Calculations on Na3OCl (Pm-3m) with GW (G0W0 from PBEsol) yield a calculated Eg (direct) of 4.406 eV. Calculations on ordered Ba0.5Sr0.5TiO3 (Amm2) with GW (G0W0 from PBE) yield a calculated Eg (direct) of 3.533 eV. Experimentally, Ba0.5Sr0.5TiO3 (alloy, Pm-3m) has a smallest direct gap of 3.96 eV (film, optical transmittance). Calculations on Bi2PbSnO6 (R-3) with HSE yield a calculated Eg (direct) of 2.877 eV. With GGA-PBE, we obtain for Cs2NaAlCl6 (Fm-3m) ((001) in-plane biaxial strain of -2%) a calculated Eg (direct) of 4.215 eV. Calculations on PbSiP2 (R3m) ((0001) in-plane biaxial strain of +0.8%) with HSE yield a calculated Eg (direct) of 1.558 eV. Calculations on 2H-ScCuO2 (under 3 GPa) with HSE yield a calculated Eg (direct) of 3.881 eV. In experiments on ScCuO2 (3-layer polytype, R-3m) at ambient pressure, the optical gap is 3.88 eV (powder, UV-vis absorption spectra). With GGA-PBE, we obtain for ordered InGa0.5Al0.5O3 (P-6m2) (+0.8% [0001] uniaxial strain) a calculated Eg (direct) of 1.885 eV. With r2SCAN0, we obtain for ordered YSc0.5In0.5N2 (P2/m) a calculated Eg (direct) of 2.864 eV. With HSEsol, we obtain for cubic lead hafnium oxide (Pm-3m) a calculated Eg (direct) of 3.424 eV. Experiment gives PbHfO3 (perovskite, Pbam) a band gap of 3.4 eV (optical measurement). With HSE, we obtain for a sheet of ZrSSe (in-plane εxx = εyy = +0.5%) a calculated Eg (direct) of 2.063 eV. With B3PW91, we obtain for β-gallium mononitride a calculated Eg (direct) of 2.988 eV. As measured, GaN (F-43m) has a band gap of 3.3 eV (zincblende, direct). With LAK, we obtain for Mg3CdZn2O6 (Cm) ((001) in-plane biaxial strain of +1%) a calculated Eg (direct) of 1.976 eV.